Simulation summary

LDA+SOC run on orthorhombic Ru₄Al₃Ge (Pmmm) finished: D(E) averaged from about 0.2 eV below to about 0.2 eV above E_F = 0.682 states/eV per atom
LAK run on NbTiSi2 (Pmn21) finished: D(E) averaged from about 0.2 eV below to about 0.2 eV above E_F = 0.479 states/eV per atom
WC run on rhombohedral Hf₂SnN (R-3m), same cell size and shape as Ti₂SnN finished: D(E) averaged from about 0.2 eV below to about 0.2 eV above E_F = 0.405 states/eV per atom, average Fermi velocity = 6.565 10⁵ m/s
AM05 run on Mn5Si (Cmmm), at 6 GPa finished: D(E) averaged from about 0.2 eV below to about 0.2 eV above E_F = 1.222 states/eV per atom, spin polarization near the Fermi level = 42.44 %, largest on-site spin moment = 2.083 Bohr magnetons
TPSS run on trigonal CaMn₂P₂ (P-3m1), -1.5% [0001] uniaxial strain finished: D(E) averaged from about 0.2 eV below to about 0.2 eV above E_F = 0.607 states/eV per atom, spin polarization near the Fermi level = 15.77 %, largest on-site spin moment = 2.131 Bohr magnetons; vs experiment: CaMn2P2 (P-3m1): ordered moment 4.2 μB (for Mn, give or take 0.5, at a low temperature, by neutron diffraction, on a single crystal)
PBEsol run on tetragonal ordered Hf₀.₅Ti₀.₅Au (P4mm), (001) in-plane biaxial strain of -2.25% finished: D(E) averaged from about 0.2 eV below to about 0.2 eV above E_F = 0.505 states/eV per atom, average Fermi velocity = 4.546 10⁵ m/s, E_strained − E_unstrained = 10.98 meV per atom, average in-plane normal stress (+ tensile, − compressive) = -4.279 GPa
rev-vdW-DF2 run on SnSTe (C2/m), +0.8% biaxial strain in the (100) plane finished: D(E) averaged from about 0.2 eV below to about 0.2 eV above E_F = 0.314 states/eV per atom, E_strained − E_unstrained = 0.985 meV per atom, average in-plane normal stress (+ tensile, − compressive) = 0.573 GPa
r2SCAN run on monoclinic TiAl₂ (P2₁/m) finished: D(E) averaged from about 0.2 eV below to about 0.2 eV above E_F = 0.664 states/eV per atom, direction-averaged Drude plasma frequency = 3.734 eV, ρ_0λ averaged over transport directions = 13.47 10⁻¹⁶ Ω m²
PBEsol+SOC run on LaRu2 (Fd-3m), on the lattice of LaCo2 finished: D(E) averaged from about 0.2 eV below to about 0.2 eV above E_F = 1.338 states/eV per atom
rVV10 run on tetragonal Cr₂IrAu₅ (I4/mmm) finished: D(E) averaged from about 0.2 eV below to about 0.2 eV above E_F = 0.661 states/eV per atom, spin polarization near the Fermi level = 70.92 %, largest on-site spin moment = 3.541 Bohr magnetons
LDA run on rhombohedral In₄PNSb₂ (R3m) finished: D(E) averaged from about 0.2 eV below to about 0.2 eV above E_F = 0.186 states/eV per atom
PBEsol run on tetragonal Si₅CGe₄ (I-4m2) finished: D(E) averaged from about 0.2 eV below to about 0.2 eV above E_F = 0.087 states/eV per atom, Voigt–Reuss–Hill shear modulus = 57.99 GPa, polycrystalline Young's modulus (Hill) = 144.2 GPa, C11 = 164.0 GPa, C12 = 54.17 GPa, C13 = 62.55 GPa